Within CHGNet 0.3.0 (machine-learned potential), orthorhombic U3O8 (Cmmm) is found to have a mean atomic volume of 15 Å³/atom. As measured, U3O8 (C222) has a volume of 15.08 Å³/atom (diffraction). Within LDA+U, wolframite-type WFeO4 is found to have a largest on-site spin moment of 3.579 Bohr magnetons. When it is measured, the ordered moment is 4.75 μB (for Fe, at 30 K, by neutron diffraction, on a powder). Ba2In (P-62m) was studied in HSE06 hybrid DFT, where its mean atomic volume equals 47 Å³/atom. Ag3InP2O8 (C2/m) (-1.5% biaxial strain in the (001) plane) was studied in DFT (PBEsol), where its strain energy equals 1.845 meV per atom and its avg. in-plane stress (+ = tension) equals -1.470 GPa. orthorhombic SnHgMg2Se4 (Pmm2) was studied in DFT (PBEsol) (remark: without LO-TO splitting), where its maximum zone-center phonon frequency (no LO-TO splitting) equals 218 cm^-1. Within r2SCAN+rVV10, triclinic ordered SrPb2O2Br0.5Cl1.5 (P1) (-3% (001) biaxial strain) is found to have a maximum first-shell Cl–neighbour separation r_max of 2.891 Å and a strain along the (001) plane normal of 2.113 %. Within AM05, hexagonal ordered V2CSn0.5Ge0.5 (P-6m2) (remark: doubtful: the average over energy may be far from the value at the Fermi level itself, and can even change the other way) is found to have a density of states within about 0.2 eV of the Fermi energy of 0.700 states/eV per atom. tetragonal Ga4N2AsSb (P-4m2) was studied in r2SCAN meta-GGA, where its optical constant n at 193 nm equals 1.862 and its k (193 nm) equals 2.470. cubic Zn3CoCa (Pm-3m) was studied in SevenNet-l3i5 (machine-learned potential), where its enthalpy of formation equals -0.1 eV atom⁻¹. rhombohedral ordered In0.5Al0.5S (R-3m) was studied in DFT (PBEsol), where its elastic stiffness coefficient c33 equals 121.6 GPa, its elastic stiffness coefficient c44 equals 15.28 GPa, its Poisson's ratio (Hill) equals 0.320, its longitudinal wave velocity of the polycrystalline aggregate equals 4.770 km/s, its transverse wave speed c_T in a polycrystalline solid equals 2.454 km/s and its θ_D from elastic constants equals 302.3 K. monoclinic In2ScSiSe2 (C2/c) (at 1 GPa) was studied in SOGGA11, where its density of states within about 0.4 eV of the Fermi energy equals 0.313 states/eV per atom. Within rSCAN, rhombohedral NbRb3SeTe3 (R3m) is found to have a calculated electronic band gap of 1.5 eV. Within r2SCAN meta-GGA, monoclinic Cs2S5 (C2/m) is found to have a calculated electronic band gap of 1.6 eV. Within GLLB-SC, monoclinic PdSrP6 (C2/m) (remark: doubtful) is found to have a hole effective mass (harmonic mean over directions) of 0.280 m₀. Within DFT (PBEsol), rhombohedral Pb3Ge2O7 (R-3c) is found to have an effective mass of electrons of 0.82 m₀. Within MACE-MPA-0 (machine-learned potential), tetragonal Cu2NiSc2 (I4/mmm) is found to have a lowest ω_opt(Γ) (< 0 if imaginary) of 109.9 cm^-1. Within r2SCAN meta-GGA, Ba6SnO8 (Fm-3m) (+1.5% biaxial strain in the (001) plane) is found to have an avg. in-plane stress (+ = tension) of 2.039 GPa. tetragonal Al5NiRhRu3 (P4mm) was studied in SevenNet-l3i5 (machine-learned potential), where its G_H equals 52.76 GPa, its Hill-averaged Young's modulus equals 144.9 GPa, its elastic stiffness coefficient c11 equals 298.2 GPa, its elastic stiffness coefficient c12 equals 144.3 GPa, its elastic stiffness coefficient c13 equals 143.3 GPa and its elastic stiffness coefficient c33 equals 260.7 GPa. Within HSE12s, orthorhombic Co2Ge (Pnma) (without spin polarization) (remark: doubtful: it includes the strain energy of another functional's geometry) is found to have an energy difference ΔE relative to the calculation started from ferromagnetic (FM) order of 954.9 meV per Co atom. Within DFT (PBEsol), Sc2Ti2BiSb (Cmcm) is found to have a mean atomic volume of 21 Å³/atom. Li2GeF6 (R3) was studied in r2SCAN meta-GGA, where its enthalpy of formation equals -3.0 eV atom⁻¹. Within DD-RSH-CAM, orthorhombic ordered Sn0.75Si0.25O2 (C222) is found to have a calculated minimum vertical band gap of 5.340 eV. TiCo5 (Cm) (+0.75% biaxial strain in the (010) plane) was studied in MACE-MPA-0 (machine-learned potential), where its strain energy equals 1.027 meV per atom and its avg. in-plane stress (+ = tension) equals 1.938 GPa. tetragonal Cu3TiZr2 (P4/mmm) was studied in DFT (PBEsol), where its transverse wave speed c_T in a polycrystalline solid equals 1.920 km/s and its θ_D from elastic constants equals 258.1 K. rock-salt CdTe (Fm-3m) (+1.5% (111) biaxial strain) was studied in r2SCAN meta-GGA, where its mean atomic volume equals 29 Å³/atom. Measurements on unstrained CdTe (F-43m) find a volume of 34.01 Å³/atom (diffraction). tetragonal BiIn (P4/nmm) (ε_biax = -3.6% in the (100) plane, all other strains zero) was studied in DFT-LDA (remark: doubtful), where its density of states within about 0.2 eV of the Fermi energy equals 0.243 states/eV per atom and its average Fermi velocity equals 6.648 10⁵ m/s. Within HISS, tetragonal NiV (P4/mmm) is found to have an elastic stiffness coefficient c13 of 149.6 GPa, an elastic stiffness coefficient c33 of 421.3 GPa, an elastic stiffness coefficient c44 of 128.2 GPa, a Poisson's ratio (Hill) of 0.328, a longitudinal wave velocity of the polycrystalline aggregate of 6.719 km/s and a transverse wave speed c_T in a polycrystalline solid of 3.397 km/s. HfZrSi2O8 (P-42m) was studied in DFT (PBEsol), where its strong-absorption edge at α = 10 × 10⁴ cm⁻¹ equals 4.970 eV, its power reflection coefficient at 589 nm equals 16.51 %, its optical constant n at 589 nm equals 2.369, its k (589 nm) equals 0.001, its optical constant n at 193 nm equals 2.808 and its k (193 nm) equals 1.044. trigonal In4NPAs2 (P3m1) was studied in DFT (PBEsol), where its mean atomic volume equals 24 Å³/atom. orthorhombic Al4Ag5 (Immm) (+1.2% (010) biaxial strain) was studied in DFT (PBEsol), where its mean atomic volume equals 16 Å³/atom. Within PET-MAD-S 1.6 (machine-learned potential), orthorhombic HgSn2PbS4 (Cmmm) (remark: without LO-TO splitting) is found to have a maximum zone-center phonon frequency (no LO-TO splitting) of 229 cm^-1. orthorhombic Cu4PbCaO6 (Pmm2) was studied in r2SCAN meta-GGA, where its density of states within about 0.4 eV of the Fermi energy equals 0.302 states/eV per atom.